LiPt₄Cu₇ (P2/m) | DFT-r2SCAN | bulk modulus: 177 GPa
NiPt₃Al₆ (P3̄m1), (112̄0)-oriented surface, no spin | DFT-r2SCAN | surface energy: 1.62 J/m^2
CsSrMg₂Sn₂ (P4/nmm) | r2SCAN+rVV10 | average volume per atom: 33.3 Å³/atom
KCoP₂O₇ (P2₁/c), (100)-oriented surface, on: anion | r2SCAN+U | adsorption energy of atomic hydrogen on a surface anion: -1.81 eV
Ta₃Ru₅ (Pbam) | DFT-r2SCAN | bulk modulus: 276 GPa
BaCaSiO4 (Pnma) | DFT-HSE06 | theoretical energy band gap: 6.46 eV
Ni₃CdB₂ (C2/m), (001)-oriented surface, slab: large | DFT-r2SCAN | Ead of H using r²SCAN: -0.27 eV | DFT-r2SCAN CH₃ adsorption energy: 0.80 eV | r²SCAN adsorption energy difference ΔE_H − ΔE_CH₃: -1.07 eV
TaSbO₅ (Cc) | r2SCAN+rVV10 | mass density: 7.82 g cm⁻³ | formation energy ΔEcp relative to the most competing phases: -18 meV/atom | cohesive energy: 5.96 eV/atom
LiRh₂Si₂ (P4/mbm), (211)-oriented surface, slab: large | RPBE | E_ads(H) from RPBE: -0.23 eV | E_ads(S) from RPBE: -1.43 eV | RPBE adsorption energy of H relative to that of S: 1.21 eV
Mg3Zn2O5 (I4/mmm), Cu on Mg's site | the study of a defect (r2SCAN, against HSE06's band edges) | mid-gap defect formation energy in the most favourable chemical-potential limit: 0.70 eV
Rb₆Li₂Cu₄Te₃S₃ (Amm2) | DFT-r2SCAN | net magnetization: 0.00 μB/atom
RbWO₃ (Pm3̄m), (211)-oriented surface | DFT-r2SCAN | workfunction: 2.60 eV
hafnium nitride (HfN) (P6₃/mmc) | DFT-PBEsol | bulk modulus: 280 GPa [lab value: HfN (Fm-3m): bulk modulus 260 GPa]
cobalt blue (CoAl₂O₄), double counting: following, kelvin: 600 | r2SCAN+DMFT at 600 K | magnetic-ion character at the poorer band edge in DMFT, set to 0 if gapless or if a wide band determines the gap: 76 %
GeSeS (P21/c) | r2SCAN+rVV10 | average volume per atom: 26.1 Å³/atom
Y₅Ge₂Sb₂ (Cmce) | r2SCAN+rVV10 | average volume per atom: 26.3 Å³/atom
TlCaB₅O₁₀ (P2₁/c) | DFT-HSE06 | theoretical Eg^dir: 4.00 eV
CsPr3Ru6Ir2Si6As2 (P-4m2) | DFT-r2SCAN | formation enthalpy: -0.86 eV/atom
CaYGaGeO6 (Pc) | r2SCAN+rVV10 | average volume per atom: 10.6 Å³/atom
Ir₂Si (Pnma), (012)-oriented surface | DFT-r2SCAN | workfunction: 5.07 eV
ZrNiGe (P-62m) | DFT-r2SCAN | bulk modulus: 160 GPa
Nb12WO33 (C2), (20-1) surface | DFT-r2SCAN (remark: may be polar) | surface energy: 1.05 J/m^2
GdBiV₅O₁₄(AsO₄) (C2) | DFT-r2SCAN | formation enthalpy: -2.36 eV/atom
Sr7Cu24ZnO32 (Cmm2) | a learned potential, on a structure that the potential relaxed and DFT didn't | mean atomic volume of the structure optimised with a machine-learned potential and not with DFT: 12.91 Å³/atom | E_f (MLIP energy and geometry, not DFT-relaxed): -1.270 eV/atom | ΔE_MLIP vs. competing phases (MLIP-relaxed, not DFT-relaxed): 57 meV/atom